DFT results

At the SevenNet-0 (machine-learned potential) level, triclinic HfLi7NaO6 [P1] shows a mean atomic volume of 9.8 Å³/atom. According to RPBE, a (110) slab of tetragonal HfTiCN [P4/mmm] (film thickness 9.0 Å) has a vacuum work function of 3.02 eV. According to PW91, a (100) slab of tetragonal GaIn2As3 [I-4m2] (film thickness 8.4 Å) has a VBM depth below vacuum of 4.89 eV. According to r2SCAN, a (11-20) slab of rhombohedral CrNaSe2 [R-3m] (film thickness 7.4 Å) has a magnetization M of 0.75 Bohr magnetons per atom. At the PBEsol level, a (010) slab of orthorhombic Al2GaSb3 [Imm2] (film thickness 19.6 Å) shows an electron affinity of 4.13 eV. According to r2SCAN, a (100) slab of rutile VO2 (film thickness 9.1 Å) has a vacuum work function of 5.95 eV. As measured, VO2 (P21/c) has a work function of 4.81 eV. At the PBE+D3(BJ) level, a freestanding sheet of hexagonal TaSe2 [P63/mmc] (3 monolayers) shows a cleavage energy of 0.58 J m⁻². According to PBEsol, V_Si^{×} (6-fold site) in monoclinic Ni3PdGe2Si2 [Pm] (supercell of 32 atoms) has a DOS within ~0.4 eV of EF of 0.317 states/eV per atom. According to r2SCAN, Sr_Pd^{×} in cubic Pd3SrO4 [Pm-3n] (supercell of 32 atoms) has a mean outward relaxation of the nearest neighbours around the defect of 0.237 Å and a maximum host-atom displacement of 0.237 Å. At the LDA level, As substituting for S in MgCo2S4 [Fd-3m] (1 in 16) (remark: doubtful) shows a cell spin magnetic moment of 0.456 μ_B and a largest single-site spin moment (m_max) of 0.085 μ_B. At the r2SCAN level, a (001) slab of MoSi2-type CuHf2 [I4/mmm] (film thickness 11.0 Å) shows a vacuum work function of 3.90 eV. According to PBE, a (110) slab of tetragonal LiInO [P4/mmm] (film thickness 8.3 Å) has a DOS within ~0.2 eV of EF of 0.151 states/eV per atom. At the PET-OMat-S (machine-learned potential) level, a (11-20) slab of rhombohedral Mg4SiGe [R-3m] (film thickness 4.5 Å) shows a surface energy of 0.67 J m⁻². At the PBE+D3(BJ) level, Sb2Te3 [C2/m] shows a unit cell dimension a of 7.398 Å, a lattice parameter b of 4.260 Å, a mass density of 6.488 g/cm3, a mean nearest-neighbour distance of 3.027 Å and a mean bond length at the Sb site for 6-fold coordination of 3.074 Å. Measurements on Sb2Te3 (R-3m) find a density of 6.52 g/cm³. According to LDA, a (001) slab of body-centered cubic Sr (film thickness 7.0 Å) has a DOS within ~0.2 eV of EF of 1.573 states/eV per atom. At the PBEsol level, the (11-20) surface of NiAl6 [R-3m] (5.6 Å film) shows a mean nearest-neighbour distance of 2.599 Å, a separation of the film's two opposite outermost atomic planes of 4.210 Å and a closest atom–atom distance of 2.320 Å. At the vdW-DF-cx level, a (100) slab of orthorhombic IrNiSi2 [Pmn21] (film thickness 3.4 Å) (remark: doubtful: it includes the strain energy of another functional's geometry) shows a surface energy of 2.24 J m⁻². According to PBEsol, P_As^{×} (next to 4 In) in monoclinic Al2In3PAs4 [Cm] (30-atom simulation cell, with respect to the elemental phases) has a formation enthalpy of -0.09 eV. According to AM05, the (110) surface of YScN2 [P4/mmm] (7.0 Å film) (remark: doubtful: it includes the strain energy of another functional's geometry) has a surface energy of 1.08 J m⁻². At the PBE0@PBE level, 2H-SnS2 shows a calculated band gap Eg of 2.75 eV. As measured, SnS2 (P-3m1) has a band gap of 2.21 eV (CdI2 type, indirect, optical absorption). At the PBEsol level, a (010) slab of monoclinic GaCsSe3 [P21/c] (film thickness 6.4 Å) shows a mean nearest-neighbour distance of 2.620 Å, a separation of the film's two opposite outermost atomic planes of 4.567 Å and a closest atom–atom distance of 2.377 Å. At the HSE06 level, a (0001) slab of hexagonal-diamond Ge (H-passivated thin film, t = 16.7 Å) shows a calculated min. direct gap of 0.518 eV. According to PBE, hcp Cd [P63/mmc] has a mean atomic volume of 22.4 Å³/atom. In the lab, it shows a volume of 21.59 Å³/atom (diffraction). At the PBE level, a (110) slab of B2 AlRu [Pm-3m] (film thickness 6.3 Å) (remark: doubtful: it includes the strain energy of another functional's geometry) shows a surface energy of 2.20 J m⁻². At the PBEsol level, a (100) slab of tetragonal WGeSi [I4mm] (film thickness 4.9 Å) shows a surface energy of 2.41 J m⁻². According to r2SCAN, the (11-20) surface of Rb2SnF6 [P-3m1] (9.3 Å film) has a calculated min. direct gap of 5.751 eV. At the PBEsol level, trigonal SnGe3 [P3m1] shows a DOS within ~0.4 eV of EF of 0.126 states/eV per atom. At the r²SCAN+D3(BJ) level, a freestanding sheet of trigonal Hf3Se5S [P31m] (2 monolayers) shows a VBM depth below vacuum of 6.00 eV. According to PBE, monoclinic SnGeSi4O12 [C2] has an electron effective mass of 0.63 m₀. At the PBE level, a neutral Mn vacancy in MnGa4 [Im-3m] (30-atom cell) shows a mean outward relaxation of the nearest neighbours around the defect of -0.099 Å and a maximum host-atom displacement of 0.112 Å. At the HSE06 level, a (110) slab of cubic BeTe [F-43m] (film thickness 7.9 Å) shows a VBM depth below vacuum of 5.81 eV. According to HSEsol, a freestanding sheet of Ge2SeS has a calculated band gap Eg of 1.87 eV.